[mTASK] GaAlS2Se (Cm), -2.4% uniaxial strain along [010]: calculated band-gap energy = 3.37 eV
[HSE06 hybrid DFT] NaGaSnO₄ (I4̄, no. 82): calculated band-gap energy = 4.16 eV
[HSE06 hybrid DFT] WRu₃Si₄ (R3, no. 146), +2.25% shear strain between [11-20] and [1-100]: calculated band-gap energy = 0.00 eV
[mTASK] scandium phosphate (P2₁/c, no. 14): calculated band-gap energy = 4.75 eV [measured: ScPO4 (I41/amd): optical gap = 7.0 eV (single crystal, excitonic)]
[TM] YIn₂S₃ (P3̄m1, no. 164): calculated band-gap energy = 0.00 eV
[vdW-DF-C09] hafnium oxide (Pca2₁, no. 29): calculated band-gap energy = 4.25 eV [measured: HfO2 (phase not stated): band gap = 5.8 eV]
[rMGGAC] VGe (P2₁3, no. 198): calculated band-gap energy = 0.00 eV
[r²SCAN+D3(BJ)] HfTaPt10 (C2/m), -3% biaxial strain in the (001) plane: calculated band-gap energy = 0.00 eV